PBE predicts that Cs4ClBr3 (Cmmm, orthorhombic) ((001) biaxial strain, ε = -0.5%) has a cell length a of 8.643 Å, a b-axis length of 17.28 Å, a c of 4.349 Å, a crystal density of 4.125 g/cm3, an average nearest-neighbour interatomic distance of 3.722 Å and a shortest bond length from Cl to its first coordination sphere of 3.703 Å.

PET-MAD-S 1.6 (machine-learned potential) predicts that HfTiCN (P4/mmm, tetragonal) ((001) biaxial strain, ε = +2%) has a strain energy of 15.55 meV per atom and a mean biaxial stress (tension positive) of 10.75 GPa.

PBE gives the Tb-Co-Ga compound TbCoGa5 (P4/mmm, tetragonal) ((100) biaxial strain, ε = +3.6%) an atomic volume of 18.4 Å3/atom.

PBE predicts that the magnesium cadmium zinc telluride Mg2Cd3ZnTe6 (C222, orthorhombic) (uniaxially strained by +0.5% along [100]) has a directional harmonic mean hole mass ⟨1/m_h*⟩⁻¹ of 0.254 m_e, a strain energy of 0.055 meV per atom and an applied uniaxial stress (σ > 0 for tension) of 0.125 GPa.

GW (G₀W₀@PBE) gives ScYSi2O7 (C2, monoclinic) ((100) biaxial strain, ε = +0.8%) a calculated E_gap of 7.67 eV.

Tersoff (force field) predicts that GeSi7 (Amm2, orthorhombic) (uniaxially strained by +1% along [001]) has a strain energy of 0.590 meV per atom and an applied uniaxial stress (σ > 0 for tension) of 0.949 GPa.

PBE predicts that wurtzite MgTe (P63mc, hexagonal) (uniaxially strained by +1.6% along [0001]) has an avg. transverse strain ε_T of -0.457 %.

MEAM (force field) predicts that L12 Ni3Mn (Pm-3m, cubic) (uniaxially strained by -2% along [111]) has a strain energy of 3.437 meV per atom and an applied uniaxial stress (σ > 0 for tension) of -4.881 GPa.

PET-OMat-S (machine-learned potential) predicts that tetrataenite (FeNi) has a C44 of 121.6 GPa, a ν_H of 0.287, a polycrystalline longitudinal sound velocity of 5.788 km/s, a polycrystalline transverse sound velocity of 3.163 km/s and a Debye temperature Θ_D from the average sound velocity of 469.4 K. Experimentally, FeNi (alloy, Fm-3m) has a Debye temperature of 419 K (from elastic constants, from low-temperature single-crystal elastic constants).

r²SCAN gives the iron lead tantalum oxide FePb2TaO6 (Fm-3m, cubic) (at the lattice parameters of ScPb2TaO6) a net magnetization of 0.50 Bohr magnetons per atom.

GFN1-xTB (tight binding) predicts that ZrSi5N8 (I-4, tetragonal) has a C33 of 241.8 GPa, a C44 of 74.89 GPa, a ν_H of 0.361, a polycrystalline longitudinal sound velocity of 8.598 km/s, a polycrystalline transverse sound velocity of 4.007 km/s and a Debye temperature Θ_D from the average sound velocity of 603.5 K.

PBEsol gives GeSiO4 (I41md) a calculated lowest direct bandgap of 3.006 eV.

r²SCAN gives Cd3SSeTe (P3m1) an average DOS within approximately ±0.2 eV of the Fermi level of 0.153 states/eV per atom.

r²SCAN+D3(BJ) predicts that Mg3AsBi (Cmme, orthorhombic) (at 4 GPa) has a calculated E_gap of 0.00 eV.

PET-OMat-S (machine-learned potential) predicts that LiAsF6 (R-3, rhombohedral) has an atomic volume of 12.6 Å3/atom.

LDA predicts that AlLaPAs (P3m1, trigonal) (at the lattice parameters of InAlPAs) (remark: doubtful) has an average DOS within approximately ±0.2 eV of the Fermi level of 0.135 states/eV per atom.

r²SCAN predicts that MgCd4ZnTe6 (Cm) (+1% biaxial strain in the (001) plane) has a directional harmonic mean hole mass ⟨1/m_h*⟩⁻¹ of 0.258 m_e.

r²SCAN predicts that cubic perovskite ZrPbO3 (input space group Pmmm, No. 47) has a ΔE (vs. Pm-3m phase) of 0.00 meV per atom.

optB88-vdW gives Hf2CN (Pm, monoclinic) (+3.6% shear deformation between [001] and [100]) an average DOS within approximately ±0.4 eV of the Fermi level of 0.224 states/eV per atom.

LDA gives α-VSO5 (FM ordering) a largest on-site spin moment of 1.096 μ_B.

PBE predicts that IrPS (Pmn21, orthorhombic) has a calculated E_gap of 1.26 eV.

rev-vdW-DF2 predicts that the tungsten tin selenide W3SnSe8 (Pmm2, orthorhombic) has an average DOS within approximately ±0.4 eV of the Fermi level of 0.248 states/eV per atom.

PBEsol predicts that the zirconium nitride Zr2N (P42/mnm, tetragonal) ((001) biaxial strain, ε = -1.5%) has an out-of-plane strain ε_⊥ for the (001) orientation of 0.896 %.

optB86b-vdW+U gives the manganese aluminum oxide MnAl2O4 (Fd-3m, cubic) (at the lattice parameters of MnV2O4) a largest on-site spin moment of 4.590 μ_B. Experiment gives unstrained MnAl2O4 (cubic, Fd-3m) an ordered moment of 3.91 μB (for Mn, 4.2 K).